Formula  Space group  System  lab value  Theory  Result
hcp copper  P63/mmc, #194  -  Cu (Fm-3m): volume = 11.81 Å³/atom (diffraction)  MS2  volume per atom 11.3 Å³/atom
Ba3Sb2P  P-62m, #189  -  -  MACE-MPA-0 (machine-learned potential)  volume per atom 39.9 Å³/atom
zirconium indium sulfide (Zr3In2S6)  C2/m, #12  ε_biax = -0.75% in the (010) plane  -  GGA-PBEsol  N(E) within ~0.4 eV of EF 0.348 states/eV per atom; energy difference ΔE with respect to the unstrained lattice 0.873 meV/atom; average in-plane stress (σxx + σyy)/2 (tensile > 0) -0.762 GPa
Sn5Se6  R-3m  -  -  vdW-DF2  volume per atom 31.3 Å³/atom
BaPt4Ag intermetallic  F-43m, #216  -  -  PET-OMat-S (machine-learned potential)  Voigt–Reuss–Hill shear modulus 23.08 GPa; E_Hill 65.05 GPa; C11 152.4 GPa; C12 102.3 GPa; C44 21.84 GPa; νH 0.409
LiMgPtBi  F-43m  -  -  BLYP  B0 68 GPa
HfZrVTe6  R3  -  -  PBEsol+DMFT  largest persistent d-electron local moment in the paramagnet 1.914 μB; largest unscreened (instantaneous) d-shell local moment 2.475 μB; mass enhancement factor 2.782
Na2CuBi3ZrS8  C2/m, #12  -  -  HSE  average Cu-site bond length (6 nearest neighbors) 2.761 Å